First-principles data

Mo4SnGeC2 (P-6m2, no. 187), keeping the Mo4AlGeC2 lattice / HSE / calculated band gap 0.0 eV
Rh2PdAuNi4Ge4 (I4mm, no. 107), biaxial ε∥ = +1.6%, (001) plane / HSEsol / calculated band gap 0.0 eV
Sr2Ir3Cu (R-3m) / PET-OMat-S (machine-learned potential) / heat of formation -0.2 eV atom⁻¹
MgSc2GeO6 (P-3m1), -0.8% biaxial strain in the (0001) plane / r²SCAN / strain perpendicular to the (0001) plane 1.580 %
RbNaHgF6 (P312, no. 149) / WC / density of states N(E) averaged over approximately EF ± 0.2 eV 1.222 states/eV per atom
orthorhombic AgCNS (Pnnm), -3% biaxial strain in the (001) plane / r²SCAN / lowest ω_opt(Γ) (< 0 if imaginary) 10.18 cm-1 / average electronic part of the relative permittivity 3.711 / n∞ (orientational average) 1.926
YAuCu (I4mm, no. 107) / GGA-PBEsol / calculated band gap 0.0 eV
Y2TeH4 (R-3m) / GGA-PBEsol / atomic volume 13 Å^3/atom
Li2TiF6 (P-31m, no. 162) / vdW-DF2 / calculated band gap 4.3 eV
bixbyite In2O3 (Ia-3), +1.5% biaxial strain in the (111) plane / GGA-PBEsol (remark: doubtful) / average electronic part of the relative permittivity 4.999 / n∞ (orientational average) 2.236 [expt.: unstrained In2O3 (Ia-3): electronic permittivity = 4.08 (single crystal), refractive index = 2.0778 (at 643.8 nm, minimum-deviation prism)]
TaNbCo6 (Fm-3m, no. 225), biaxial ε∥ = +1%, (110) plane / r²SCAN / density of states N(E) averaged over approximately EF ± 0.2 eV 0.727 states/eV per atom / total energy per atom referenced to zero strain 3.948 meV/atom / direction-averaged in-plane stress σip (positive for tension) 5.273 GPa
TiNi5Sb (P4/mmm, no. 123) / PET-OMat-S (machine-learned potential) / elastic stiffness c44 77.63 GPa / ν (Hill average) 0.312 / longitudinal sound velocity vl (polycrystalline) 5.435 km s⁻¹ / polycrystalline transverse sound velocity 2.844 km s⁻¹ / θD from elastic constants 397.9 K
V5Si (Cmmm) / GGA-PBEsol (remark: without LO-TO splitting) / highest-frequency Γ mode without LO–TO splitting 393 cm-1
Ca2RhCuGa (Imm2), at 0.5 GPa / GGA-PBEsol / lowest ω_opt(Γ) (< 0 if imaginary) 102.8 cm-1
HfSn4S6Se4 (P3m1, no. 156), biaxial ε∥ = +1.5%, (0001) plane / PET-OMat-S+D3(BJ) (machine-learned potential) (remark: without LO-TO splitting) / highest-frequency Γ mode without LO–TO splitting 335 cm-1
AgInSe2 (P3m1, no. 156) / PET-OMat-S (machine-learned potential) / Voigt–Reuss–Hill shear modulus 11.78 GPa / VRH-averaged elastic modulus E 32.29 GPa / energy relative to the I-42d phase 69.80 meV/atom / ν (Hill average) 0.370 / longitudinal sound velocity vl (polycrystalline) 3.254 km s⁻¹ / polycrystalline transverse sound velocity 1.478 km s⁻¹ [expt.: AgInSe2 (tetragonal chalcopyrite, I-42d): longitudinal speed of sound = 3.296 km/s (ceramic, ultrasonic resonance interference), transverse speed of sound = 1.515 km/s (ceramic, ultrasonic resonance interference)]
Al2Se2Te (Immm, no. 71) / LDA / Voigt–Reuss–Hill shear modulus 31.16 GPa / VRH-averaged elastic modulus E 78.11 GPa / ν (Hill average) 0.253 / longitudinal sound velocity vl (polycrystalline) 4.404 km s⁻¹ / polycrystalline transverse sound velocity 2.531 km s⁻¹ / θD from elastic constants 293.5 K
w-BAs / PET-OMAD-S (machine-learned potential) / θD from elastic constants 621.4 K [expt.: BAs (zincblende, F-43m): Debye temperature = 800 K]
chalcopyrite ZnSnAs2, -2.4% [001] uniaxial strain, lateral dimensions fixed / r²SCAN / total energy per atom referenced to zero strain 4.362 meV/atom / uniaxial stress (tension positive) -2.345 GPa
PtIr2Cu (P4/mmm, no. 123) / HSEsol (remark: without LO-TO splitting) / highest-frequency Γ mode without LO–TO splitting 248 cm-1
KAuI2 (C2/m, no. 12), keeping the TlAuI2 lattice / r²SCAN / εs 6
PtAu2Cu (Cmmm) / r²SCAN / heat of formation 0.0 eV atom⁻¹
cubic spinel Zn2GeO4 (Fd-3m) / r²SCAN+D3(BJ)-ATM / heat of formation -1.7 eV atom⁻¹
SnGe3RuP4 (P1, no. 1) / LAK (remark: doubtful: it includes the strain energy of another functional's geometry) / heat of formation -0.1 eV atom⁻¹